ordered Ge0.25Si0.75 (R3m, no. 160), P = 1 GPa by DFT-PBE -> computed smallest direct gap 1.075 eV
Na1 O3 Ta1 (R3c, no. 161) by DFT-HSE06 -> computed smallest direct gap 4.235 eV; vs lab value: Na1 O3 Ta1 (perovskite, Pnma): band gap 4.0 eV (powder, solid-state synthesis at 850 °C)
C1 Li1 (Immm, no. 71), biaxial ε∥ = -2.25%, (100) plane by GW (G0W0@PBEsol) -> computed smallest direct gap 5.549 eV
O6 Pb4 Pt1 (R-3c, no. 167) by HSE06@PBE -> computed smallest direct gap 1.335 eV
Mg4ZnO5 (I4/m) by HSEsol -> computed smallest direct gap 5.266 eV
As1 Nb2 O10 Ta1 (Pm, no. 6) by DFT-HSE06 -> computed smallest direct gap 3.908 eV
hexagonal BN, biaxial ε∥ = -4.5%, (0001) plane by HSE06@PBE -> computed smallest direct gap 5.247 eV; vs lab value: BN (hexagonal (layered), P63/mmc): smallest direct gap 6.42 eV (film, 300 K, photocurrent excitation spectroscopy)
MgCdO2 (P3m1) by PBEsol+D3 -> computed smallest direct gap 0.765 eV
GeSnSe4, sheet by DFT-PBEsol -> computed smallest direct gap 0.363 eV
Bi1 O7 Ta1 Y2 (Imma, no. 74) by DFT-HSE06 -> computed smallest direct gap 3.201 eV
Hf1 O4 Sn1 (Cmmm, no. 65) by GW (G0W0@PBE) -> computed smallest direct gap 3.962 eV
Al1 Nb1 O4 (P-4m2, no. 115), P = 20 GPa by DFT-PBE -> computed smallest direct gap 2.364 eV
Pt1 S4 Sn1, 2D slab, biaxial in-plane strain ε = +1% by HSE06@PBE -> computed smallest direct gap 2.550 eV
ordered Ga0.4Al0.6N (R3m, no. 160) by DFT-PBEsol -> computed smallest direct gap 2.826 eV; vs lab value: Ga0.4Al0.6N (alloy, wurtzite, P63mc): band gap 4.72 eV (film, 295 K, optical transmission)
Al2 La1 Lu1 O6 (R32, no. 155), uniaxial strain ε = -1% along [0001] by HSE06@PBE -> computed smallest direct gap 7.229 eV
tetragonal BaTiO3 by TPSS -> computed smallest direct gap 2.580 eV; vs lab value: smallest direct gap 3.05 eV (tetragonal, single crystal, 298 K, from k^2 extrapolation, optical absorption edge)